rhombohedral CaPdCl$_6$ [R$\bar{3}$m] by r2SCAN+D3(BJ) (remark: doubtful) => unit cell dimension a 10.69 angstrom
TaNb2MoW12 [Fmmm], at 12 GPa by r2SCAN meta-GGA => unit cell dimension a 6.292 angstrom, b 8.922 angstrom, unit-cell parameter c 17.78 angstrom, density 17.76 g/cm3, mean NN distance 2.710 angstrom, shortest Ta nearest-neighbour distance 2.729 angstrom
orthorhombic LuFeSi [Pnma] by DFT (PBEsol) => unit cell dimension a 6.661 angstrom, b 4.100 angstrom, unit-cell parameter c 6.703 angstrom, density 9.395 g/cm3, mean NN distance 2.472 angstrom, shortest distance between iron and a neighbouring atom 2.335 angstrom
rhombohedral Zr$_5$Ga$_2$C$_3$ [R$\bar{3}$m] by r2SCAN meta-GGA => unit cell dimension a 3.340 angstrom, unit-cell parameter c 50.47 angstrom, density 6.454 g/cm3, mean NN distance 2.430 angstrom
monoclinic TaNbN [Cm], biaxial ε$_∥$ = -1.5%, (001) plane by r2SCAN meta-GGA => unit cell dimension a 5.220 angstrom, b 9.043 angstrom, unit-cell parameter c 5.023 angstrom, density 12.10 g/cm3, mean NN distance 2.141 angstrom, shortest Ta nearest-neighbour distance 2.130 angstrom
triclinic C$_{18}$H$_{16}$Cl$_2$N$_4$Pd [P$\bar{1}$], under 0.5 GPa pressure by HSE06+D3 => unit cell dimension a 7.001 angstrom, b 7.710 angstrom, unit-cell parameter c 9.433 angstrom, density 1.845 g/cm3, mean NN distance 1.201 angstrom, shortest Cl nearest-neighbour distance 2.296 angstrom [lab value: C18H16Cl2N4Pd (P-1): a = 7.166, b = 7.916, c = 9.529 Å (293 K, X-ray diffraction, on the paper's own axes)]
chalcopyrite CdSiAs2 [I-42d] by HSE06 hybrid DFT => unit cell dimension a 5.913 angstrom, unit-cell parameter c 10.95 angstrom, density 5.037 g/cm3, mean NN distance 2.435 angstrom, shortest Si nearest-neighbour distance 2.363 angstrom, longest Si bond length in the first coordination shell 2.363 angstrom [lab value: a = 5.884, c = 10.882 Å (chalcopyrite, 298 K), density = 5.12 g/cm³ (chalcopyrite, from lattice constants)]
rhombohedral Be$_2$Zn$_3$S$_5$ [R3m], ε_[0001] = +2.4%, uniaxial by HSE06 hybrid DFT => unit cell dimension a 3.652 angstrom, unit-cell parameter c 46.40 angstrom, density 3.481 g/cm3, mean NN distance 2.222 angstrom, shortest Be nearest-neighbour distance 2.110 angstrom, longest Be bond length in the first coordination shell 2.213 angstrom